First-principles data

Co3Ni8 in C2/m; PBEsol (remark: without LO-TO splitting); highest-frequency Γ mode without LO–TO splitting: 291 1/cm
CdSnPAs in I212121; r2SCAN; unit cell dimension a: 5.998 Å; b-axis length: 6.061 Å; unit-cell edge length c: 11.82 Å
Sc4ZrAg5 in P4/mmm, (110) surface, 9.5 Å film; MACE-MPA-0 (machine-learned potential); E_surf: 1.10 J m⁻²
RbHS in Cmcm, (100) surface, 12.2 Å film; HSE06; VBM depth below vacuum: 5.02 eV
Ca2SnSe4 in Pbam, (010) surface, film thickness 5.8 Å; PBEsol; VBM depth below vacuum: 5.18 eV
Y5Rh2Au in Fmmm, Pd replacing Au (Pd(Au)), substitution level 1/4; r2SCAN+SOC; average DOS within approximately ±0.4 eV of the Fermi level: 0.808 states/eV per atom
IrCu, (100) film, about 11 Å thick ({111} on the underlying cubic axes), with Ag for the outermost Cu; PBEsol; average DOS within approximately ±0.2 eV of the Fermi level: 1.222 states/eV per atom
wurtzstannite Cu2MnGeSe4, neutral F in an interstitial position (F(i)), 32-atom simulation cell; r2SCAN; cell spin magnetic moment: 19 μ_B; maximum spin magnetic moment on a single atom: 4.380 μ_B
LiLa2MoO6 in P21/c, neutral Mo vacancy, 40-atom cell; PBEsol (remark: doubtful: two programs disagree under PBEsol); maximum spin magnetic moment on a single atom: 0.452 μ_B
TiNbMo in P3m1, Mn replacing Mo (Mn(Mo)), substitution level 1/9; r2SCAN; average DOS within approximately ±0.4 eV of the Fermi level: 1.049 states/eV per atom
NiGaSi2O6 in R3; LDA (remark: doubtful: it includes the strain energy of another functional's geometry); formation energy per atom: -2.19 eV per atom
Co3CuS8 in R-3, Te replacing S (Te(S)) (next to 3 Co and 1 S), substitution level 1/16; PBEsol; substitution energy E_sub: 0.83 eV
GaP in P42/mnm; HSE06; volume: 21.5 A^3/atom [measured: GaP (F-43m): volume = 20.24 Å³/atom (diffraction)]
CaAu2SiGe in Fmm2; mBEEF; average DOS within approximately ±0.4 eV of the Fermi level: 0.287 states/eV per atom
Ca3PbAg4Bi4 in Cm; HSE06; calculated energy band gap: 0.00 eV
AcGaF6 in R-3m, neutral F self-interstitial (F(i)), 24-atom simulation cell; MGGAC; cell spin magnetic moment: 1 μ_B; maximum spin magnetic moment on a single atom: 0.491 μ_B